Calculated properties

Ru2IrSi3 (P4/mmm, #123) by rev-vdW-DF2 → volume 12.9 Å³/atom
ScCd3AlO6 (R3m), at 12 GPa by HSE06 → calculated smallest direct gap 2.184 eV
AgCu3Ga2 (P3m1, #156), in the unit cell of AgCu3Al2 by SCAN → density of states within about 0.2 eV of the Fermi level 0.286 states/eV per atom
AlSb3S2Se4 (Cm, #8) by PBEsol (remark: doubtful) → mean electronic relative permittivity 8.296, long-wavelength refractive index (mean over directions) 2.880
GaAl2As3 (C2221, #20) by PET-OMAD-S (machine-learned potential) → shear modulus (Hill average) 36.72 GPa, Young's modulus (Hill average) 92.93 GPa, Poisson's ratio (Hill average) 0.265, Vickers hardness (empirical estimate) 5.545 GPa, longitudinal speed of sound in a polycrystal 5.219 km/s, transverse speed of sound in a polycrystal 2.950 km/s
CuAlSSe (Cc, #9) by rSCAN (remark: doubtful: it includes the strain energy of another functional's geometry) → energy of formation -0.88 eV/atom
Ga2Si2S3O3 (P1, #1), in the unit cell of Al2Si2S3O3 by PBEsol (remark: without LO-TO splitting) → top optical phonon 882 cm-1
Sn2Si2CGe3 (Amm2), -3% uniaxial strain along [001] by HSE06 → lowest optical phonon at the zone centre (negative if imaginary) 49.60 cm⁻¹
gallium(III) sulfide (Imm2, #44), +0.5% (001) biaxial strain by HSE06 → calculated band gap 2.63 eV; vs expt.: unstrained Ga2S3 (α): band gap 3.42 eV (77 K, transmission and reflectivity)
AgCuMn2O4 (P-6m2, #187) by optB86b-vdW (remark: not the ground state; doubtful: it includes the strain energy of another functional's geometry) → energy of formation -1.27 eV/atom
SrNiSn3 (Fmm2, #42) by r²SCAN+rVV10 → volume 24.2 Å³/atom; vs expt.: SrNiSn3 (I4mm): volume 24.44 Å³/atom (diffraction)
SrAu2Te2 (I4/mmm, #139) by PET-OMAD-S (machine-learned potential) → energy of formation -0.51 eV/atom
ordered Mg2LaAl0.5In0.5O (I4/mmm, #139) by MACE-MPA-0 (machine-learned potential) → bulk modulus 57 GPa
BaCuGaSi2 (I-4m2, #119) by PBEsol → volume 19.2 Å³/atom
In2MnMgF6 (Fm-3m, #225) by OFR2 → largest spin moment on one atom 4.577 μB
1T-titanium disulfide by GFN1-xTB (tight binding) (remark: doubtful: it relaxed to a cell whose proportions differ from the given one's by over 8%) → lowest optical phonon at the zone centre (negative if imaginary) 226.7 cm⁻¹
Sc2PdCu (P4/mmm, #123) by MGGAC → density of states within about 0.2 eV of the Fermi level 0.653 states/eV per atom, mean Fermi velocity 5.337 10⁵ m/s
Pb3MgPtTe5 (R3m) by PBEsol → energy of formation -0.36 eV/atom
MoSi2C3 (Imm2, #44) by SevenNet-0 (machine-learned potential) → shear modulus (Hill average) 52.15 GPa, Young's modulus (Hill average) 143.7 GPa, Poisson's ratio (Hill average) 0.378, longitudinal speed of sound in a polycrystal 7.504 km/s, transverse speed of sound in a polycrystal 3.328 km/s, elastic Debye temperature 501.9 K
Cd2HgS2Te (I-4m2) by SevenNet-l3i5 (machine-learned potential) → elastic constant C44 18.28 GPa, Poisson's ratio (Hill average) 0.365, longitudinal speed of sound in a polycrystal 3.271 km/s, transverse speed of sound in a polycrystal 1.509 km/s, elastic Debye temperature 163.6 K
CuYS2 (Pnma, #62) by HSE06 → calculated smallest direct gap 2.261 eV
ordered AlP0.75As0.25 (P-4m2, #115), +1% (001) biaxial strain by MACE-MPA-0 (machine-learned potential) → energy relative to the unstrained cell 1.498 meV/atom, mean in-plane stress, positive in tension 1.121 GPa
gallium(III) selenide (Pnma, #62) by rVV10 (remark: without LO-TO splitting) → top optical phonon 292 cm-1
Be3HgS3Se (P3m1, #156) by r²SCAN → lowest optical phonon at the zone centre (negative if imaginary) 39.17 cm⁻¹
MgBeHg2S4 (I-42m, #121) by PET-OMAD-S (machine-learned potential) → shear modulus (Hill average) 22.45 GPa, Young's modulus (Hill average) 60.36 GPa, elastic constant C11 87.37 GPa, elastic constant C12 55.49 GPa, elastic constant C13 55.54 GPa, elastic constant C33 76.27 GPa
YLu3S8 (P1, #1) by r²SCAN → lowest optical phonon at the zone centre (negative if imaginary) 66.73 cm⁻¹, mean electronic relative permittivity 6.411, long-wavelength refractive index (mean over directions) 2.532
CoRh7 (Fm-3m) by HSE06 (remark: not the ground state) → energy of formation -0.10 eV/atom
zinc telluride (R3m, #160) by Stillinger-Weber (force field) → volume 28.4 Å³/atom; vs expt.: ZnTe (F-43m): volume 28.22 Å³/atom (diffraction)
strontium zinc oxide (R-3m, #166), +1.2% (0001) biaxial strain by HSE06 → calculated band gap 3.78 eV; vs expt.: SrZnO2 (Pnma): band gap 3.95 eV (nanostructure, optical absorption edge)
ZrWGeSi3 (P4mm, #99), in the unit cell of TaWGeSi3 by BEEF-vdW → density of states within about 0.2 eV of the Fermi level 0.310 states/eV per atom
TiWN (Imma) by PET-MAD-S 1.6 (machine-learned potential) → energy of formation -0.84 eV/atom
FeAu2Cu (P4/mmm, #123) by PET-OMat-S (machine-learned potential) → bulk modulus 134 GPa